Calculated properties

1. carbon dioxide-I: rVV10 energy relative to the P42/mnm structure -7.15 meV/atom
2. GaFe₄Co₈Si₃ (Pm3̄m, no. 221): r²SCAN formation energy -0.41 eV per atom
3. BaCu2Se2 (Pnma), +3% biaxial strain in the (001) plane, other dimensions held: GW (G₀W₀@r2SCAN) calculated band gap 1.03 eV [experimental value: unstrained BaCu2Se2 (Pnma): band gap = 1.8 eV (powder, 295 K, diffuse reflectance)]
4. hexagonal dipalladium silicide: r2SCAN+rVV10 density of states within about 0.2 eV of the Fermi level 0.198 states/eV per atom